Calculated properties

compound & symmetry & case & functional & mean atomic volume [Å³/atom] & measured \\
\hline
Zr4SnTe10 & #12 & - & rev-vdW-DF2 & 31 & - \\
Ni8Zn & #139 & - & r2SCAN & 11 & - \\
FeNb2S6 & #8 & ordered, space group Cm, 56% unlike pairs & r²SCAN+rVV10 & 18 & - \\
TiTa2NiAl8 & #25 & - & r2SCAN & 15 & - \\
bismuth-I & - & - & MACE-MPA-0 (machine-learned potential) & 37 & volume 35.38 Å³/atom (diffraction) \\
Au2Ag3 & #166 & - & EAM (force field) & 17 & - \\
ordered Cs1.5K1.5As & #166 & - & SG4 & 51 & - \\
strontium thioaluminate & #97 & - & HSE06 & 24 & - \\
In3Al3Se2Te4 & #8 & - & rev-vdW-DF2 & 32 & - \\
CoGaAl & #131 & - & SevenNet-l3i5 (machine-learned potential) & 15 & - \\
In2Au2Sn3 & I4/mmm & - & PET-OMat-S (machine-learned potential) & 25 & - \\
MgCdZn4Te6 & #156 & - & PET-OMAD-S (machine-learned potential) & 30 & - \\
ordered GeS0.25Se0.5Te0.25 & #10 & at a pressure of 3 GPa & LDA & 21 & - \\
Fe6PtPd & #8 & - & r2SCAN & 13 & - \\
SrPdNiGa5 & #44 & - & PET-OMat-S (machine-learned potential) & 19 & - \\
wurtzite indium antimonide & - & +1.2% uniaxial strain parallel to [0001] & SCAN & 35 & unstrained InSb (F-43m): volume 33.98 Å³/atom (diffraction) \\